First-principles data

rhombohedral yttrium aluminum oxide YAlO3 in R-3c, rhombohedral was studied in DFT-PBEsol, where its lowest optical phonon frequency at Γ (imaginary shown as negative) equals 12.13 cm-1, its mean electronic dielectric constant ε∞ equals 4.278, its long-wavelength refractive index n∞ averaged over polarisation directions equals 2.068 and its birefringence (ne − no) equals -0.046. In experiments on YAlO3 (Pnma), the size of the birefringence is 0.017 (single crystal, at 589 nm). In experiments on YAlO3 (orthorhombic distorted perovskite (Pbnm), Pnma), the electronic permittivity is 3.7 (single crystal, along c, 300 K, spectroscopic ellipsometry). In experiments on YAlO3 (orthorhombic, Pnma), the refractive index is 1.938 (single crystal, at 589 nm, birefringent).

Within DFT-PBE, rhombohedral sodium lithium bismuth oxide NaLiBi2O6 in R3, rhombohedral (cell parameters taken from NaLiNb2O6) is found to have a lowest optical phonon frequency at Γ (imaginary shown as negative) of 158.1 cm-1.

tetragonal SnGeO2 in P4/nmm, tetragonal was studied in rVV10 (remark: doubtful), where its lowest optical phonon frequency at Γ (imaginary shown as negative) equals -45.30 cm-1.

Within DFT-PBEsol, tetragonal calcium nickel phosphide CaNi2P2 in I4/mmm, tetragonal (cell parameters taken from LaNi2P2) is found to have a lowest optical phonon frequency at Γ (imaginary shown as negative) of 111.4 cm-1.

AsI3 in R-3 (at 2 GPa) was studied in SevenNet-0+D3(BJ) (machine-learned potential), where its lowest optical phonon frequency at Γ (imaginary shown as negative) equals 40.11 cm-1.

rhombohedral mercury zinc telluride HgZnTe2 in R3m, rhombohedral (biaxially strained by +3.6% in the (11-20) plane, cell otherwise fixed) was studied in DFT-PBE, where its lowest optical phonon frequency at Γ (imaginary shown as negative) equals 33.20 cm-1.

Within DFT-PBE, tetragonal cadmium oxide CdO in P42/mnm, tetragonal is found to have a lowest optical phonon frequency at Γ (imaginary shown as negative) of 32.91 cm-1.

IrSi2 in Fm-3m was studied in optB88-vdW, where its lowest optical phonon frequency at Γ (imaginary shown as negative) equals 242.7 cm-1.

Within SevenNet-0 (machine-learned potential), HfTa2Nb2C5 in R3m is found to have a lowest optical phonon frequency at Γ (imaginary shown as negative) of 73.46 cm-1.

Within DFT-PBEsol, tetragonal Ba-Hf-Zn compound BaHfZn2 in P4/mmm, tetragonal (uniaxial [110] strain of -1%) is found to have a lowest optical phonon frequency at Γ (imaginary shown as negative) of 63.67 cm-1.

CdZnO2 in P3m1 (-0.75% biaxial strain in the (0001) plane) was studied in DFT (LDA), where its lowest optical phonon frequency at Γ (imaginary shown as negative) equals 61.83 cm-1.

hexagonal indium telluride InTe in P63/mmc, hexagonal was studied in r2SCAN+rVV10, where its lowest optical phonon frequency at Γ (imaginary shown as negative) equals 15.50 cm-1.

Within Stillinger-Weber (force field), a 2D sheet of Mo3S4Se2 (biaxial strain ε∥ = -1%) is found to have a lowest optical phonon frequency at Γ (imaginary shown as negative) of 109.3 cm-1.

Within DFT-PBE, orthorhombic InGaPSb in Pmm2, orthorhombic (biaxial ε∥ = -2.4%, (001) plane) is found to have a lowest optical phonon frequency at Γ (imaginary shown as negative) of 49.06 cm-1.

ErYHgCd in F-43m was studied in PET-OMat-S (machine-learned potential), where its lowest optical phonon frequency at Γ (imaginary shown as negative) equals 56.58 cm-1.

Within PET-OMAD-S (machine-learned potential), δ-WN in P-6m2, hexagonal is found to have a lowest optical phonon frequency at Γ (imaginary shown as negative) of 464.7 cm-1.

cubic vanadium nickel gallium silicide V4Ni4GaSi3 in P-43m, cubic was studied in MACE-MPA-0 (machine-learned potential), where its lowest optical phonon frequency at Γ (imaginary shown as negative) equals 128.1 cm-1.

Within Tersoff (force field), a 2D sheet of BN (biaxial strain ε∥ = +1.6%) is found to have a lowest optical phonon frequency at Γ (imaginary shown as negative) of 891.5 cm-1.

Within PET-MAD-S 1.6 (machine-learned potential), orthorhombic Ru-Al compound Ru3Al in Immm, orthorhombic is found to have a lowest optical phonon frequency at Γ (imaginary shown as negative) of 20.61 cm-1.

Hf3Si3N8 in R-3m was studied in PET-OMat-S+D3(BJ) (machine-learned potential), where its lowest optical phonon frequency at Γ (imaginary shown as negative) equals 108.0 cm-1.

Within PET-OMat-S (machine-learned potential), tetragonal Co-Ni compound Co2Ni in I4/mcm, tetragonal is found to have a lowest optical phonon frequency at Γ (imaginary shown as negative) of 54.37 cm-1.

1T-NiTe2 in P-3m1 was studied in rev-vdW-DF2, where its lowest optical phonon frequency at Γ (imaginary shown as negative) equals 79.75 cm-1.

cubic Co-Cu compound CoCu3 in Fm-3m, cubic was studied in DFT-PBE, where its lowest optical phonon frequency at Γ (imaginary shown as negative) equals 194.0 cm-1.

trigonal GeSi4C5 in P3m1, trigonal was studied in PET-OMAD-S (machine-learned potential), where its lowest optical phonon frequency at Γ (imaginary shown as negative) equals 128.6 cm-1.